Crystal	Space group	System	Functional	Remark	Result	experiment
chalcopyrite SnZnP₂	No. 122	-	B3LYP	-	volume 23.8 Å³/atom	-
YAG (Al₅Y₃O₁₂)	-	-	r²SCANh	-	Debye temperature 753 K	Debye temperature = 750 K (single crystal)
skutterudite RhSb₃	-	-	LDA	-	formation energy -0.41 eV/atom	formation enthalpy = -135.2 kJ/mol (powder, high-temperature direct synthesis calorimetry)
NaBH4	P42/nmc	-	LDA	-	volume 8.2 Å³/atom	-
Sc₅Si₃	No. 193	-	PET-OMat (a learned potential that was trained on PBE), at its own relaxed structure and not DFT's	-	formation energy -0.77 eV/atom	formation enthalpy = -719.1 kJ/mol (solute-solvent drop calorimetry at 1473 K)
CeNi2Al3	P6/mmm	-	PBE0	-	lattice constant a 5.343 Å; lattice constant c 4.010 Å	a = 5.28, c = 4.04 Å (CaCu5 type superstructure)
FeTi	No. 221	-	r²SCAN+D4	-	spin moment of Ti 0.00 μB; spin moment of Fe 0.00 μB	-
pyrite-type MnSe₂	-	using the r²SCAN-relaxed structure	r²SCAN with independent particles and HSE06's gap, where absorption reaches 1 per μm	by direct transitions alone, 0.26 eV above the indirect gap	theoretical optical gap 1.87 eV	-
zircon-type VTbO₄	-	-	rVV10	-	bulk modulus 135 GPa	bulk modulus = 122 GPa (zircon, powder, 300 K, high-pressure synchrotron XRD)
In₃AgK₂Se₆	No. 15	-	AM05	-	formation energy -0.73 eV/atom	-
LiGdF4	I41/a	-	HSEsol	-	electronic permittivity 2.26	-
cubic RbBH4	F-43m	-	LAK	-	lattice constant a 6.878 Å	-